First-principles data

Q: What does DFT-PBE give for NbZrTiO6 [P3m1, trigonal]?
A: The mean atomic volume is 10.4 Å³/atom.

Task: estimate the AM05 result for H4MnO2Cl2 [C2/m].
Answer: mean atomic volume 13.2 Å³/atom
Experimentally, it has a volume of 13.22 Å³/atom (diffraction).

Q: What does DFT (r2SCAN) give for SnSi2 [I4/mmm, tetragonal]?
A: The mean atomic volume is 19.4 Å³/atom.

Q: What does SevenNet-l3i5 (machine-learned potential) give for AgInPCl [P-6m2, hexagonal] (at p = 2 GPa) (remark: doubtful: it relaxed to a cell whose proportions differ from the given one's by over 8%)?
A: The mean atomic volume is 26.4 Å³/atom.

Q: What does SevenNet-l3i5 (machine-learned potential) give for GeSi4 [C2/m] (+2% uniaxial strain along [010])?
A: The mean atomic volume is 21.2 Å³/atom.

Q: What does MACE-MPA-0 (machine-learned potential) give for ordered Sn0.25Ge0.5625Si0.1875 [Cm, monoclinic] (-3% (100) biaxial strain)?
A: The mean atomic volume is 24.5 Å³/atom.

Task: estimate the PET-OMat-S (machine-learned potential) result for Pt2PdNiGe4 [Pm, monoclinic] (at p = 1.5 GPa).
Answer: mean atomic volume 15.9 Å³/atom

Task: estimate the PET-OMat-S (machine-learned potential) result for WRuIr2O8 [Cmmm] (+0.5% biaxial strain in the (010) plane).
Answer: mean atomic volume 11.2 Å³/atom

Task: estimate the DFT (LDA) result for rutile SnO2 [P42/mnm].
Answer: mean atomic volume 12.2 Å³/atom
As measured, it has a volume of 11.91 Å³/atom (diffraction).

Task: estimate the optB86b-vdW result for TaNbC [P-3m1] (+0.75% biaxial strain in the (11-20) plane).
Answer: mean atomic volume 14.1 Å³/atom

Task: estimate the PET-OMAD-S (machine-learned potential) result for NbPbS2 [P6_3/mmc, hexagonal].
Answer: mean atomic volume 21.3 Å³/atom

Task: estimate the PET-OMat-S (machine-learned potential) result for CsGaRe2O6 [P4/mmm, tetragonal].
Answer: mean atomic volume 13.8 Å³/atom

Q: What does MEAM (force field) give for CoCu3 [Cmmm]?
A: The mean atomic volume is 11.8 Å³/atom.

Task: estimate the DFT-PBE result for SnSi5 [P3m1, trigonal] (+1% (0001) biaxial strain).
Answer: mean atomic volume 23.1 Å³/atom

Q: What does DFT (r2SCAN) give for nickel digermanide [Cmce, orthorhombic] (-1% (001) biaxial strain)?
A: The mean atomic volume is 14.6 Å³/atom.

Q: What does PET-OMat-S (machine-learned potential) give for AuCu3-type ScIn3 [Pm-3m, cubic] (-0.5% (111) biaxial strain)?
A: The mean atomic volume is 23.4 Å³/atom.
In experiments on unstrained ScIn3 (Pm-3m), the volume is 22.18 Å³/atom (diffraction).

Q: What does DFT-PBE give for strontium stannate [Imma, orthorhombic] (+0.8% [100] uniaxial strain)?
A: The mean atomic volume is 13.9 Å³/atom.
In the lab, unstrained SrSnO3 (Pnma) shows a volume of 13.07 Å³/atom (diffraction).

Q: What does PBE+D3(BJ) give for CuHgCl4 [P-4m2, tetragonal]?
A: The mean atomic volume is 25.5 Å³/atom.

Q: What does SevenNet-0 (machine-learned potential) give for Na3LiZn2S4 [Imm2, orthorhombic] (at p = 20 GPa)?
A: The mean atomic volume is 14.8 Å³/atom.

Task: estimate the DFT (LDA) result for simple cubic bismuth.
Answer: mean atomic volume 32.7 Å³/atom
As measured, Bi (R-3m) has a volume of 35.38 Å³/atom (diffraction).

Task: estimate the DFT (LDA) result for VMo2N3 [P-6m2, hexagonal].
Answer: mean atomic volume 9.2 Å³/atom

Task: estimate the PW91 result for K2TaNbO6 [R3m, rhombohedral] (+1.5% (0001) biaxial strain).
Answer: mean atomic volume 13.5 Å³/atom

Task: estimate the DFT (r2SCAN) result for MnSe [F-43m] (spins ferromagnetic).
Answer: mean atomic volume 25.9 Å³/atom
In the lab, MnSe (F-43m) shows a volume of 24.64 Å³/atom (diffraction).

Task: estimate the DFT-PBE result for BiSbTe3 [Cc, monoclinic] (at p = 0.5 GPa).
Answer: mean atomic volume 34.7 Å³/atom